First-principles data

crystal	symmetry	system	experiment	theory	remark	result
Zr3Cu2AuAl3	P-62m	-	-	PBEsol	-	electronic density of states near the Fermi level (within about 0.2 eV) 0.382 states/eV per atom; Hill-averaged shear modulus GH 73.27 GPa; Hill-averaged Young's modulus 186.3 GPa; second-order elastic constant C11 217.7 GPa; second-order elastic constant C12 79.67 GPa; second-order elastic constant C13 106.0 GPa
AgCNO	R-3, No. 148	4 GPa	-	r2SCAN	without LO-TO splitting	maximum zone-center phonon frequency (no LO-TO splitting) 2204 cm^-1
CMo2Si2Sr	P4/mmm, No. 123	-	-	PBEsol	-	second-order elastic constant C33 233.5 GPa; second-order elastic constant C44 89.11 GPa; ħω_p (directional average) 3.618 eV; ħω_p,ab 4.070 eV; free-carrier plasma energy in the c direction 2.477 eV; (ρλ)_avg over directions 16.41 10⁻¹⁶ Ω m²
BrCl2HRb4	P2/m, No. 10	+0.5% uniaxial deformation along [100]	-	r2SCAN	without LO-TO splitting	maximum zone-center phonon frequency (no LO-TO splitting) 446 cm^-1
MgSO4	Cmcm	at 5 GPa	MgSO4 (Cmcm) at ambient pressure: volume = 10.96 Å³/atom (4 K, diffraction)	r2SCAN	-	atomic volume 10.3 A^3/atom
AgCdZr6	Pm-3, No. 200	-	-	PBEsol	-	min. optical phonon freq. at Γ (imag. as negative) 98.75 cm^-1; e-ph coupling constant 0.735; electronic MFP λe (T = 300 K) 2.745 nm
BiPSe3	R3m, No. 160	3 GPa	-	r2SCAN+D3(BJ)	-	min. optical phonon freq. at Γ (imag. as negative) -71.68 cm^-1
magnesium telluride	F-43m, No. 216	under biaxial strain of -3% in the (111) plane, other dimensions fixed	unstrained MgTe (F-43m): band gap = 3.5 eV (quoted in the Experimental column of Table 1)	DD-r2SCANH	-	calculated Eg (direct) 4.138 eV
Na2Pb2S3	C2/m, No. 12	+1.5% uniaxial deformation along [001]	-	r2SCAN	-	longest S–X distance (X = first-shell neighbor) 3.058 Å; strain averaged over the two transverse directions -0.349 %
CsGeS2Te	P1, No. 1	-	-	HSE06	doubtful	direction-averaged hole mass mh (harmonic mean) 0.827 m_0
gamma-Y2Si2O7	P21/c	-	-	r2SCAN+D3(BJ)	doubtful: it includes the strain energy of another functional's geometry	ΔHf -3.55 eV atom⁻¹
Ti2SnN	R-3m	-	-	PET-OMAD-S (machine-learned potential)	-	bulk modulus K 138 GPa
Bi3AlS6	R3m	-	-	r2SCAN+D3(BJ)	-	min. optical phonon freq. at Γ (imag. as negative) 17.51 cm^-1
Cd2MgO6Zn3	P3m1, No. 156	-	-	r2SCAN+D3(BJ)-ATM	doubtful: it includes the strain energy of another functional's geometry	ΔHf -1.64 eV atom⁻¹
HNa2PS4	P1, No. 1	-	-	HSE06	-	calculated Eg (direct) 3.571 eV
Na2MgPbSe4	I-4	at 1 GPa	-	r2SCAN+rVV10	doubtful: it relaxed to a cell whose proportions differ from the given one's by over 8%	atomic volume 27.5 A^3/atom
K2AgIrH6	P-3m1	-	-	rev-vdW-DF2	-	me* 0.67 m_0
In3AlN2Sb2	Cm	-	-	PET-OMAD-S (machine-learned potential)	-	atomic volume 21.6 A^3/atom
GaGe2MgSr	I-4m2, No. 119	-	-	HSE06	-	electronic density of states near the Fermi level (within about 0.2 eV) 0.297 states/eV per atom; Hill-averaged shear modulus GH 19.04 GPa; Hill-averaged Young's modulus 50.80 GPa; second-order elastic constant C11 86.96 GPa; second-order elastic constant C12 26.31 GPa; second-order elastic constant C13 38.30 GPa
CrMnNb2	Fm-3m, No. 225	-1% uniaxial deformation along [001]	-	LDA	-	atomic volume 13.7 A^3/atom
Co3Ga4Ti	P4/mmm, No. 123	-	-	PBEsol+SOC	-	calculated energy gap 0.00 eV
zirconium(IV) selenide	Pbca, No. 61	-	ZrSe2 (P-3m1): band gap = 1.2 eV	HSE06	-	calculated energy gap 1.28 eV
C15 Co2Nb	Fd-3m, No. 227	+1% uniaxial deformation along [111]	unstrained Co2Nb (Fd-3m): volume = 12.95 Å³/atom (diffraction)	SevenNet-0 (machine-learned potential)	-	atomic volume 12.9 A^3/atom
Hf2CuSn	P4/mmm	-	-	HSE06	-	second-order elastic constant C13 97.63 GPa; second-order elastic constant C33 164.3 GPa; second-order elastic constant C44 84.24 GPa; Poisson's ratio (Voigt–Reuss–Hill average) 0.322; speed of sound (longitudinal, polycrystalline) 3.928 km s⁻¹; polycrystalline transverse sound velocity 2.012 km s⁻¹